Compound, Symmetry, System, Functional, Remark, Highest phonon wavenumber at q = 0 (without LO–TO splitting) [cm-1], lab value
HInO2, Pmn21, -, DFT (PBE), without LO-TO splitting, 2416, -
PdNi₃Ge₂Si₂, Pm, -, PET-OMat-S (machine-learned potential), without LO-TO splitting, 377, -
InGa₂ScN₄, P3m1, "ε_[0001] = +0.5%, uniaxial", DFT (PBEsol), without LO-TO splitting, 676, -
Na₃Li₃Sb₂, P3m1, -, PET-MAD-S 1.6 (machine-learned potential), without LO-TO splitting, 314, -
RuCoVSi₆, I4mm, -, MACE-MPA-0 (machine-learned potential), without LO-TO splitting, 390, -
SnGe, F4̄3m, P = 1.5 GPa, PET-OMat-S (machine-learned potential), without LO-TO splitting, 230, -
tungsten phosphide, I4₁md, -, MACE-MPA-0 (machine-learned potential), without LO-TO splitting, 385, -
Ru₅Ni₃, Im3̄m, -, SevenNet-l3i5 (machine-learned potential), without LO-TO splitting, 228, -
Na₆CS, P6̄m2, -, PET-MAD-S 1.6 (machine-learned potential), without LO-TO splitting, 333, -
LaScAl₂O₆, I4̄2m, -, PET-OMat-S (machine-learned potential), without LO-TO splitting, 746, -
PbZnS₂, P3m1, -, MACE-MPA-0 (machine-learned potential), without LO-TO splitting, 275, -
HfO2, P42/nmc, at 8 GPa, DFT (LDA), without LO-TO splitting, 704, "HfO2 (monoclinic, P21/c) at ambient pressure: highest zone-centre phonon 774 cm⁻¹ (highest Raman-active mode, Raman spectroscopy)"
SnZnS₂, P6̄m2, -, rVV10, without LO-TO splitting, 347, -
Al₃Ta₂N₃O₄, I4̄m2, -, MACE-MPA-0 (machine-learned potential), without LO-TO splitting, 939, -
KLaTi2O6, Amm2, -, SevenNet-l3i5+D3(BJ) (machine-learned potential), without LO-TO splitting, 740, -
InB₃As₄, P4̄3m, -, GFN1-xTB (tight binding), without LO-TO splitting, 577, -
CsYSn₂O₆, I4̄2m, -, SevenNet-l3i5 (machine-learned potential), without LO-TO splitting, 626, -
α-germanium telluride, -, +2.25% (0001) biaxial strain, DFT (LDA), without LO-TO splitting, 107, unstrained GeTe (R3m): highest zone-centre phonon 123 cm⁻¹ (Raman)
Hg₅S₄Se, R3m, -, Stillinger-Weber (force field), without LO-TO splitting, 346, -
Pb₃S₂Se, P3̄m1, "ε_[0001] = +0.75%, uniaxial", DFT (PBEsol), without LO-TO splitting, 228, -
BaHg, Pm3̄m, "(001) plane strained biaxially by +2%, remaining dimensions unchanged", PET-OMat-S (machine-learned potential), without LO-TO splitting, 57, -
Sr₃ZnO₄, Pm3̄m, -, MACE-MPA-0+D3(BJ) (machine-learned potential), without LO-TO splitting, 354, -
trigonal lithium niobate, -, "ε_[0001] = +1.6%, uniaxial", DFT (PBEsol), without LO-TO splitting, 872, "unstrained LiNbO3 (R-3): highest zone-centre phonon 738 cm⁻¹ (powder, Raman scattering)"
potassium lutetium sulfide, R3̄m, P = 1 GPa, DFT (PBE), without LO-TO splitting, 280, "KLuS2 (R-3m) at ambient pressure: highest zone-centre phonon 287 cm⁻¹ (single crystal, 300 K, Raman)"
palladium disulfide, Pa3̄, fixed PdSe₂ cell, DFT (PBE), without LO-TO splitting, 436, "PdS2 (Pbca): highest zone-centre phonon 482 cm⁻¹ (film, 10 nm, polarized Raman)"
Nb₂PtCu, P4/mmm, -, SevenNet-l3i5 (machine-learned potential), without LO-TO splitting, 238, -
Cd₃Hg₂S₃Se₂, R3m, -1% (0001) biaxial strain, DFT (PBE), without LO-TO splitting, 271, -
Ba₂ScTaO₆, P4/mmm, "(110) plane strained biaxially by +1.5%, remaining dimensions unchanged", DFT (PBE), without LO-TO splitting, 686, -
BaMgSe₂, R3̄m, -, PBE+D4, doubtful; without LO-TO splitting, 335, -
niobium diselenide, -, "sheet, uniaxial ΔL/L_0 = +1.5% along the in-plane direction orthogonal to a shortest lattice vector", optB88-vdW, without LO-TO splitting, 280, -
Mg₄SiGe, P4/mmm, -, DFT (PBE), without LO-TO splitting, 326, -
GaIn₂Sb₃, Cmcm, -, PET-MAD-S 1.6 (machine-learned potential), doubtful: it relaxed to a cell whose proportions differ from the given one's by over 8%; without LO-TO splitting, 189, -